DFT results

- Mo2SSe3 [P-6m2], Sb substituting for Mo (site 1 of 3), 1 in 12: PBE+D3(BJ) lattice parameter a 3.292 angstrom, c-axis lattice parameter 24.95 angstrom, avg. dopant–NN distance (6 neighbors) 2.657 angstrom, relative change in volume per atom 2.338 %
- 2H-BaMnO3 [P63/mmc], (11-20) surface, 5.8 Å film: DFT-PBE (remark: not the ground state) mean NN distance 2.045 angstrom, separation of the film's two opposite outermost atomic planes 4.891 angstrom, minimum atomic pair distance r_min 1.846 angstrom
- platinum nickel telluride (PtNiTe2) [P-3m1], neutral antisite tellurium on the platinum sublattice (Te_Pt), relative to the pure elements, supercell of 36 atoms: MACE-MPA-0 (machine-learned potential) formation energy E_f 2.25 eV
- ordered Ge0.5Sn0.5O2 [P2_1]: MACE-MPA-0 (machine-learned potential) enthalpy of formation -1.65 eV per atom
- tin oxide (SnO) [Pmn2_1], two-dimensional crystal, 1-layer-thick film: r2SCAN+rVV10 energy of cleavage 0.36 J/m^2
- ordered Hf0.25Ti0.75N(110) [P4/mmm], 8.7 Å thin film: DFT-PBE E_surf 1.29 J/m^2
- PbBi [P4/mmm], (110) surface, 12.5 Å film: r2SCAN+SOC WF 3.83 eV
- 3R-MoSe2, two-dimensional crystal, 2 ML: DFT (LDA) calculated band gap E_g 1.12 eV [measured: MoSe2 (3-layer polytype, R3m): optical gap 1.4 eV (nanostructure, 2 layers, 4 K, photoluminescence)]
- BaTeS2 [P-42_1m]: SevenNet-0 (machine-learned potential) cell volume per atom 29.1 Å3/atom
- MoRu intermetallic [P-6m2], neutral molybdenum vacancy (V_Mo), 36-site supercell: DFT-PBE mean radial displacement of the defect's first coordination shell (positive outward) -0.031 angstrom, maximum host-atom displacement 0.059 angstrom
- CaCd3 intermetallic [Pm-3m], (111)-oriented surface, 10.5 Å thin film: DFT-PBEsol WF 3.35 eV
- strontium lead niobium oxide (SrPbNb2O6) [P4/mmm], indium at the lead position (In_Pb), site fraction 1/4: SevenNet-0 (machine-learned potential) substitutional energy -0.53 eV
- Zr2Hf2CN3 [P-3m1]: DFT-PBEsol lattice parameter a 3.166 angstrom, c-axis lattice parameter 10.88 angstrom, calculated density 10.44 g/cm3, mean NN distance 2.267 angstrom, minimum atomic pair distance r_min 2.260 angstrom
- sodium gallium telluride (NaGaTe2) [I4/mcm]: DFT-PBEsol calculated density 5.228 g/cm3, mean NN distance 2.832 angstrom, lattice parameter a 8.093 angstrom, c-axis lattice parameter 6.749 angstrom, mean Na–neighbor distance (10 nearest neighbors) 3.411 angstrom [measured: a = 8.22 Å]
- Ge3N4 [I-43d]: DFT-PBEsol (remark: doubtful) enthalpy of formation -0.11 eV per atom [measured: Ge3N4 (phase not stated): formation enthalpy -65.3 kJ/mol (298 K)]
- cubic ZnLiSb, tin at the antimony position (Sn_Sb), site fraction 1/8: mBJ (remark: doubtful) total magnetization of the cell 0.404 μB, maximum site-projected spin moment 0.079 μB
- NbW [Cmme], (010) surface, 6.9 Å film: DFT-PBEsol (remark: doubtful: it includes the strain energy of another functional's geometry) E_surf 3.20 J/m^2
- Cd2HgS2Se(11-20) [P3m1], 8.4 Å thin film: PBE+D4 ionization potential (IP) 5.70 eV
- ordered GaP0.2As0.8 [R3m]: MACE-MPA-0 (machine-learned potential) Hill-averaged shear modulus G_H 36.45 GPa, Young's modulus (Voigt–Reuss–Hill average) 92.95 GPa, elastic stiffness constant C11 124.7 GPa, elastic stiffness constant C12 44.95 GPa, elastic stiffness constant C13 36.89 GPa, elastic stiffness constant C33 132.8 GPa
- Zr4TiC5 [C2/m], (100) surface, 14.2 Å film: PW91 (remark: doubtful: it includes the strain energy of another functional's geometry) E_surf 3.67 J/m^2
- molybdomenite (PbSeO3): r2SCAN+rVV10 cell volume per atom 15.5 Å3/atom [measured: volume 16.00 Å³/atom (diffraction)]
- B1 LaSb(110), 4.6 Å thin film: DFT-PBEsol ionization potential (IP) 3.95 eV
- titanium vanadium oxide (TiVO4) [P-42_1m], (100)-oriented surface, 9.1 Å thin film: DFT (r2SCAN) (remark: doubtful: it includes the strain energy of another functional's geometry) E_surf 0.73 J/m^2
- PrSbTe [P4/nmm]: DFT-PBEsol magnetic moment per atom 0.64 μB/atom
- PbSn2SSe2 [P-3m1]: PET-OMat-S (machine-learned potential) (remark: without LO-TO splitting) highest phonon wavenumber at q = 0 (without LO–TO splitting) 184 1/cm
- rubidium zinc chloride (RbZnCl3) [P6_3/mmc]: DFT-PBEsol CBM effective mass 0.38 m0
- Cu5Zn [P-3m1], (10-10) surface, 8.8 Å film: PET-OMat-S (machine-learned potential) E_surf 1.41 J/m^2
- Na9Sb2P [C2/m], tellurium at the antimony position (Te_Sb), site fraction 1/4: TPSS calculated largest spacing between adjacent energy levels near the Fermi level 0.548 eV, calculated HOMO-LUMO energy gap ΔE_HL 0.000 eV
- NiCuAl intermetallic [I4mm], (100)-oriented surface, 5.8 Å thin film: DFT-PBE (remark: doubtful) near-Fermi-level density of states (DOS, window half-width ≈ 0.2 eV) 0.495 states/eV per atom
- KMgH3 [Pm-3m], Ba substituting for K, 1 in 8: PBE+D3 (remark: doubtful) total magnetization of the cell 0.000 μB, maximum site-projected spin moment 0.000 μB
- ordered In0.5Ga0.5Se [R3m], neutral indium vacancy (V_In), relative to the pure elements, supercell of 28 atoms: PET-OMat-S+D3(BJ) (machine-learned potential) formation energy E_f 2.82 eV
- vacancy-ordered double perovskite SnCs2Cl6 [Fm-3m]: DFT (r2SCAN) enthalpy of formation -1.80 eV per atom